At the HSE06 level, CuPt-ordered Ga$_{2}$AsP shows a computed band gap E$_{g}$ of 1.86 eV. When GaP0.5As0.5 (alloy, F-43m) is measured, the band gap is 2.05 eV.

According to HSE06, VS$_{3}$ (vanadium sulfide) [P2$_{1}$/m, monoclinic] has a computed band gap E$_{g}$ of 1.54 eV.

At the DD-r2SCANH with spin-orbit coupling level, ThZnAsN [P4/nmm, tetragonal] shows a computed band gap E$_{g}$ of 0.96 eV.

According to PBEsol, LiNbO3-type ZnSnO$_{3}$ [R3c, rhombohedral] has a computed band gap E$_{g}$ of 1.25 eV. In experiments on it, the band gap is 3.4 eV.

According to HSE06, Li$_{2}$Ti$_{4}$O$_{9}$ (lithium titanium oxide) [P-3c1, trigonal] has a computed band gap E$_{g}$ of 4.62 eV.

According to HSE06, Tl2HfSeS2 [P21/m] has a computed band gap E$_{g}$ of 1.16 eV.

According to r2SCAN+rVV10, Hg3ZrTe2Cl6 [P21/c] has a computed band gap E$_{g}$ of 3.01 eV.

According to DD-r2SCANH, C$_{4}$N$_{6}$ [Cmce, orthorhombic] has a computed band gap E$_{g}$ of 5.45 eV.

According to HSE06, Ba3NiO4 [Pbam] has a computed band gap E$_{g}$ of 1.72 eV.

At the HSE06 level, Hf$_{3}$SnO$_{8}$ (hafnium tin oxide) [P-1, triclinic] shows a computed band gap E$_{g}$ of 5.05 eV.

According to r²SCAN, Ag$_{3}$SnTe$_{3}$ (silver tin telluride) [R-3, rhombohedral] has a computed band gap E$_{g}$ of 0.55 eV.

At the HSE06 level, PtGeTe [P2$_{1}$3, cubic] shows a computed band gap E$_{g}$ of 0.50 eV.

At the rev-vdW-DF2 level, Nb2N [P-3m1] shows a computed band gap E$_{g}$ of 0.00 eV. As measured, Nb2N (phase not stated) has a band gap of 0 eV (a metal, no gap).

According to HSE06, tetradymite-type Bi$_{2}$Te$_{2}$Se has a computed band gap E$_{g}$ of 0.72 eV. Experimentally, it has a band gap of 0.3 eV (n-type).

At the HSE06 level, Cd$_{2}$Zn$_{2}$Te$_{3}$Se [C2, monoclinic] shows a computed band gap E$_{g}$ of 1.76 eV.

At the HSE06 level, SrCaGe (strontium calcium germanide) [Pnma, orthorhombic] shows a computed band gap E$_{g}$ of 0.87 eV.

At the rev-vdW-DF2 level, In$_{2}$Se$_{5}$ (indium selenide) [C2/m, monoclinic] shows a computed band gap E$_{g}$ of 0.65 eV.

At the DD-r2SCANH with spin-orbit coupling level, La3BiSe6 [Cmc21] shows a computed band gap E$_{g}$ of 1.97 eV.

According to HSE06, AgBSe2 [C2] has a computed band gap E$_{g}$ of 2.47 eV.

At the DD-r2SCANH with spin-orbit coupling level, SrPo [Fm-3m, cubic] shows a computed band gap E$_{g}$ of 1.96 eV.

According to HSE06, calcite CaCO3 [R-3c] has a computed band gap E$_{g}$ of 7.16 eV.

At the HSE06 level, Na$_{2}$ReBr$_{6}$ (sodium rhenium bromide) [R-3, rhombohedral] shows a computed band gap E$_{g}$ of 2.77 eV.

At the vdW-DF-cx level, SbTe$_{2}$Se$_{6}$ [C2/m, monoclinic] shows a computed band gap E$_{g}$ of 0.00 eV.

At the r2SCAN+rVV10 level, Ho2SnI2 [P-3m1] (remark: 4f levels left out) shows a computed band gap E$_{g}$ of 0.05 eV.

At the HSE06 level, Li8PdO6 [R-3] shows a computed band gap E$_{g}$ of 3.51 eV.

At the HSE06 level, Y2CS [R-3m] shows a computed band gap E$_{g}$ of 0.45 eV.

At the HSE06 level, YIn$_{3}$S$_{6}$ (yttrium indium sulfide) [P2$_{1}$/m, monoclinic] shows a computed band gap E$_{g}$ of 2.06 eV.

According to HSE06, SbF$_{3}$ [Ama2, orthorhombic] has a computed band gap E$_{g}$ of 5.82 eV. Measurements on it find an optical gap of 4.3 eV (UV-vis-NIR absorption edge).

At the HSE06 level, BaSrZrSnO$_{6}$ [F-43m, cubic] shows a computed band gap E$_{g}$ of 6.11 eV.

According to DD-RSH-CAM, Al6C3N2 [R-3m] has a computed band gap E$_{g}$ of 2.78 eV.

According to HSE06, Na$_{3}$ErI$_{6}$ (sodium erbium iodide) [C2, monoclinic] (remark: 4f levels left out) has a computed band gap E$_{g}$ of 4.39 eV.

According to r2SCAN+rVV10, Na$_{2}$Ge$_{2}$S$_{5}$ [Cmcm, orthorhombic] has a computed band gap E$_{g}$ of 2.95 eV.